Simulation summary

| Formula | Symmetry | System | experiment | Method | Mean atomic volume [Å^3/atom] |
|---|---|---|---|---|---|
| ZrAl2SrO6 | No. 155 | at a pressure of 16 GPa | - | PET-OMAD-S (machine-learned potential) | 9.4 |
| 2H-SiC | - | +1.2% (10-10) biaxial strain | unstrained SiC (P63mc): volume 10.34 Å³/atom (diffraction) | GFN1-xTB (tight binding) | 11.5 |
| ordered TiS1.5Se0.5 | No. 156 | - | - | rev-vdW-DF2 | 20.0 |
| Ti3Nb2N5 | No. 139 | +3% uniaxial strain parallel to [100] | - | DFT-PBEsol | 9.9 |
| AlGaN2 | R-3m | - | - | LAK | 8.9 |
| Sn8HgAu | No. 21 | -1.6% uniaxial strain parallel to [100] | - | vdW-DF2 | 31.8 |
| Cu5Fe2Cr5Dy | No. 44 | - | - | DFT-PBE | 13.2 |
| ScBaO2I | No. 63 | - | - | DFT-PBEsol | 23.4 |
| GaCoTb | No. 62 | - | - | DFT-PBE | 17.8 |
| K4AlTaCl12 | R-3m | +0.8% biaxial strain in the (10-10) plane | - | DFT-PBEsol | 26.7 |
| MoSeTe | No. 6 | -0.8% (001) biaxial strain | - | rev-vdW-DF2 | 22.7 |
| Ta2Mo3Co3 | Amm2 | at 7.5 GPa | - | DFT-PBE | 14.1 |
| NiCo3Ge4 | No. 146 | -0.8% (0001) biaxial strain | - | PET-OMAD-S (machine-learned potential) | 11.9 |
| CsCl-type AgLa | Pm-3m | +2% biaxial strain in the (001) plane | unstrained AgLa (Pm-3m): volume 26.58 Å³/atom (diffraction) | DFT-PBE | 28.3 |
| MnVHf | No. 74 | +2% uniaxial strain parallel to [001] | - | WC | 14.8 |
| CuZrSiAs | No. 129 | - | - | PET-OMAD-S (machine-learned potential) | 15.7 |
| ordered Na0.5Li0.5S | No. 194 | - | - | PET-OMAD-S (machine-learned potential) | 19.0 |
| Mg6SeTe5 | No. 65 | - | - | DFT (r2SCAN) | 25.4 |
| HgB2TiO6 | No. 148 | +1.5% (0001) biaxial strain | - | MACE-MPA-0 (machine-learned potential) | 11.0 |
| ordered CdS0.5Se0.5 | No. 115 | - | - | AM05 | 26.3 |
| Pb3ZnO4 | No. 99 | - | - | r2SCAN+rVV10 | 17.9 |
| CdGa2SnO6 | P-6m2 | at 9 GPa | - | MACE-MPA-0 (machine-learned potential) | 12.3 |
| Chevrel-phase InMo6Se8 | - | +1% (0001) biaxial strain | - | PET-OMat-S (machine-learned potential) | 21.8 |
| Bi3In2Ag2Au3 | No. 12 | - | - | DFT-PBE | 25.4 |
| fcc Cu | - | at a pressure of 4 GPa | Cu (Fm-3m) at ambient pressure: volume 11.81 Å³/atom (diffraction) | r2SCAN+D3(BJ) | 11.1 |
| ordered Mg0.375Cd0.5Hg0.125Se | No. 6 | - | - | MACE-MPA-0 (machine-learned potential) | 29.2 |
| Ga3N2P | No. 156 | +2.4% (0001) biaxial strain | - | PET-OMAD-S (machine-learned potential) | 14.4 |
| NiRu | No. 166 | -1.6% (0001) biaxial strain | - | PW91 | 12.2 |
| pyrite-type HInO2 | - | - | HInO2 (Pmn21): volume 9.80 Å³/atom (diffraction) | PET-OMat-S (machine-learned potential) | 9.8 |
| ordered AlP0.5As0.5 | No. 156 | +1.2% (0001) biaxial strain | - | DFT (LDA) | 21.5 |
| AlW3C2 | No. 194 | -2.4% uniaxial strain parallel to [0001] | - | DFT-PBEsol | 12.2 |
| Cu2Mg | No. 139 | +3% uniaxial strain parallel to [100] | unstrained Cu2Mg (Fd-3m): volume 14.42 Å³/atom (diffraction) | DFT-PBE | 14.4 |